Computed values

RuZn₃ in I4/mmm
functional: DFT-r2SCAN
dω_max/dP: 3.3 cm-1/GPa
Gruneisen parameter of the highest phonon mode: 2.10
minimum of −∂ln ωi/∂ln V over modes with ωi ≥ 50 cm-1: 1.5
bulk modulus B: 151 GPa

Zr₃Cu₄Ge₂ in P6̄2m
functional: DFT-r2SCAN
dω_max/dP: 3.1 cm-1/GPa
Gruneisen parameter of the highest phonon mode: 1.72
minimum of −∂ln ωi/∂ln V over modes with ωi ≥ 50 cm-1: 1.4
bulk modulus B: 145 GPa

matsubaraite (Sr₄Ti₅Si₄O₂₂) in C2/m
functional: DFT-r2SCAN
dω_max/dP: 8.3 cm-1/GPa
Gruneisen parameter of the highest phonon mode: 1.04
minimum of −∂ln ωi/∂ln V over modes with ωi ≥ 50 cm-1: -1.2
bulk modulus B: 139 GPa

GeSb₂Se₄ in R3m
functional: r2SCAN+rVV10
dω_max/dP: 2.1 cm-1/GPa
Gruneisen parameter of the highest phonon mode: 0.31
minimum of −∂ln ωi/∂ln V over modes with ωi ≥ 50 cm-1: -0.02
bulk modulus B: 32 GPa

chromium(III) nitride in Cmcm
functional: DFT-r2SCAN
dω_max/dP: 3.2 cm-1/GPa
Gruneisen parameter of the highest phonon mode: 1.25
minimum of −∂ln ωi/∂ln V over modes with ωi ≥ 50 cm-1: 1.06
bulk modulus B: 261 GPa
lab value: CrN (Pnma): bulk modulus = 262 GPa (powder, 295 K, synchrotron XRD in a diamond-anvil cell)

Y₂MnCrO₆ in P2₁/c
functional: r2SCAN+U
dω_max/dP: 5.7 cm-1/GPa
Gruneisen parameter of the highest phonon mode: 1.66
minimum of −∂ln ωi/∂ln V over modes with ωi ≥ 50 cm-1: 0.76
bulk modulus B: 195 GPa

HgCd₂O₃ in R3̄m
functional: DFT-r2SCAN
dω_max/dP: 6.1 cm-1/GPa
Gruneisen parameter of the highest phonon mode: 0.98
minimum of −∂ln ωi/∂ln V over modes with ωi ≥ 50 cm-1: 0.3
bulk modulus B: 106 GPa

CaZn2As2 in P-3m1
functional: DFT-r2SCAN
dω_max/dP: 4.2 cm-1/GPa
Gruneisen parameter of the highest phonon mode: 1.26
minimum of −∂ln ωi/∂ln V over modes with ωi ≥ 50 cm-1: 1.1
bulk modulus B: 65 GPa

Ti4GeSi3 in P21/m
functional: DFT-r2SCAN
dω_max/dP: 4.8 cm-1/GPa
Gruneisen parameter of the highest phonon mode: 1.55
minimum of −∂ln ωi/∂ln V over modes with ωi ≥ 50 cm-1: 1.2
bulk modulus B: 149 GPa

Ti₃Se₄ in C2/m
functional: DFT-r2SCAN
dω_max/dP: 3.5 cm-1/GPa
Gruneisen parameter of the highest phonon mode: 0.79
minimum of −∂ln ωi/∂ln V over modes with ωi ≥ 50 cm-1: -0.1
bulk modulus B: 68 GPa

A15 niobium-three-tin in Pm3̄n
functional: DFT-r2SCAN
remark: In frozen waves, with the same functional and other k-points, the mode nearest to the one at 165 cm⁻¹ lies at 152, so that frequency is doubtful
dω_max/dP: 2.6 cm-1/GPa
Gruneisen parameter of the highest phonon mode: 2.17
minimum of −∂ln ωi/∂ln V over modes with ωi ≥ 50 cm-1: -0.4
bulk modulus B: 170 GPa
lab value: bulk modulus = 154 GPa (300 K)

Cs2NiP2S6 in P21/c
functional: r2SCAN+rVV10
dω_max/dP: 5.1 cm-1/GPa
Gruneisen parameter of the highest phonon mode: 0.17
minimum of −∂ln ωi/∂ln V over modes with ωi ≥ 50 cm-1: 0.01
bulk modulus B: 20 GPa